Calculated properties

| Formula | Space group | System | experiment | Functional | Remark | Result |
|---|---|---|---|---|---|---|
| trigonal HfTi$_{3}$Sn$_{2}$ intermetallic | P-3m1 | P-3m1 chemical order, 57% hetero-pairs | - | r2SCAN meta-GGA | - | volume 18.9 Å³ per atom |
| tetragonal FeRh$_{4}$AuGa$_{2}$ intermetallic | P4/mmm | - | - | PET-OMat-S (machine-learned potential) | doubtful: it relaxed to a cell whose proportions differ from the given one's by over 8% | bulk modulus 186 GPa |
| CaLa2RhO6 | R-3 | -2.25% biaxial strain in the (0001) plane | - | HSE06 hybrid DFT | - | net magnetic moment 0.10 μB per atom |
| trigonal Cd$_{3}$MgSSe$_{3}$ | P3m1 | - | - | DFT (PBEsol) | - | hole mass (harmonic mean over directions) 0.280 m_e |
| orthorhombic TaMoPt$_{8}$ intermetallic | Cmmm | - | - | PET-OMAD-S (machine-learned potential) | - | formation energy -0.30 eV per atom |
| Fe2Pd3 | Cmcm | spins parallel | - | DFT-LDA | - | net magnetic moment 1.34 μB per atom |
| rhombohedral Ca$_{3}$TeO$_{6}$ | R-3 | - | - | r2SCAN meta-GGA | - | volume 13.3 Å³ per atom |
| FeIn4 | Im-3m | spins 120° spiral | - | DFT (PBEsol) | - | mean distance to the nearest neighbour 2.635 Å |
| Co3BSbO7 | Cm | - | - | PBE+U | - | volume 12.1 Å³ per atom |
| monoclinic Pt$_{2}$Ni$_{3}$Al$_{5}$ intermetallic | P2/m | +1.2% [001] uniaxial strain | - | PET-OMat-S (machine-learned potential) | - | volume 13.2 Å³ per atom |
| rhombohedral Bi$_{2}$CaSiO$_{6}$ | R3 | - | - | LMBJ | doubtful | hole mass (harmonic mean over directions) 2.186 m_e |
| hexagonal SiP$_{2}$O$_{7}$ | P6$_{3}$/m | (0001) plane strained biaxially by +2%, remaining dimensions unchanged | - | DFT (PBEsol) | - | mean distance to the nearest neighbour 1.553 Å; shortest distance from P to its first shell of neighbours 1.522 Å; longest distance from P to its first shell of neighbours 1.574 Å |
| cubic NiSc intermetallic | Pm-3m | - | volume 15.94 Å³/atom (diffraction) | PET-OMat-S (machine-learned potential) | - | volume 15.8 Å³ per atom |
| orthorhombic AuTl intermetallic | Pnma | - | - | HSE06 hybrid DFT | - | volume 24.3 Å³ per atom |
| monoclinic C$_{6}$H$_{4}$BCl$_{3}$N$_{2}$Se | C2/m | at 3 GPa | - | r2SCAN+D3(BJ) | doubtful | hole mass (harmonic mean over directions) 1.846 m_e |
| Sr2BiNbO6 | C2/m | - | - | r2SCAN meta-GGA | - | mean electron effective mass 0.50 electron masses |
| Y6In2N | Fm-3m | - | - | r2SCAN meta-GGA | doubtful | density of states within about 0.2 eV of the Fermi level 0.823 states/eV per atom |
| orthorhombic AgNCO | Cmcm | at 6 GPa | AgNCO (Cmcm) at ambient pressure: optical gap 4.0 eV (optical) | r2SCAN+rVV10 | - | calculated band gap 1.74 eV |
| δ-AlK$_{3}$F$_{6}$ | - | (001)-plane biaxial strain: +1% | - | HSE06 hybrid DFT | - | calculated smallest direct gap 8.450 eV; energy relative to the unstrained cell 0.695 meV/atom; mean in-plane stress, positive in tension 0.990 GPa |
| CdPb4Se5 | I4/mmm | +2% biaxial strain in the (110) plane, other dimensions held | - | DFT (PBEsol) | - | calculated band gap 0.26 eV |
| monoclinic BaSrZrS$_{4}$ (barium strontium zirconium sulfide) | P2$_{1}$/m | - | - | PET-MAD-S 1.6 (machine-learned potential) | without LO-TO splitting | highest zone-center phonon frequency 413 cm⁻¹ |
| rhombohedral TlZnN$_{3}$O$_{6}$ | R3 | in the unit cell of CdTlN$_{3}$O$_{6}$ | - | HSE06 hybrid DFT | - | mean distance to the nearest neighbour 1.485 Å; mean distance from the Zn site to its 9 nearest neighbours 2.553 Å |
| NaLiNb2Te4 | P-3m1 | - | - | DFT (PBEsol) | - | formation energy -0.67 eV per atom |
| tetragonal Ga$_{2}$CS | I-42d | - | - | DFT-LDA | - | mean electron effective mass 0.34 electron masses |
| orthorhombic RuSi$_{2}$ (ruthenium silicide) | Pnnm | in the unit cell of CoSi$_{2}$ | - | rSCAN | - | density of states within about 0.4 eV of the Fermi level 0.507 states/eV per atom |
| Ne | Fm-3m | at 4 GPa | - | DFT-LDA | - | shear modulus (Hill average) 11.23 GPa; Young's modulus (Hill average) 30.17 GPa; elastic constant C11 40.08 GPa; elastic constant C12 28.28 GPa; elastic constant C44 17.24 GPa |
| tetragonal Sr$_{2}$RuZnO$_{6}$ (strontium ruthenium zinc oxide) | I4/m | - | - | HSE06 hybrid DFT | - | volume 12.2 Å³ per atom |
| trigonal Pt$_{4}$VS$_{6}$Se$_{4}$ | P3m1 | - | - | rev-vdW-DF2 | - | net magnetic moment 0.08 μB per atom |
| orthorhombic Cd$_{2}$MgSbBi | Cmc2$_{1}$ | - | - | DFT (PBEsol) | without LO-TO splitting | highest zone-center phonon frequency 183 cm⁻¹ |
| monoclinic ZrTi$_{2}$Se$_{6}$ (zirconium titanium selenide) | C2/m | - | - | HSE06+D3(BJ) | doubtful: it includes the strain energy of another functional's geometry | formation energy -1.33 eV per atom |
| trigonal SrIr$_{2}$O$_{6}$ (strontium iridium oxide) | P-31m | +1.5% [0001] uniaxial strain | - | HSE06 hybrid DFT | - | net magnetic moment 0.44 μB per atom |
| corundum-type In$_{2}$O$_{3}$ | R-3c | - | In2O3 (cubic, Ia-3): electron mass 0.3 m_e | vdW-DF3-opt2 | - | mean electron effective mass 0.14 electron masses |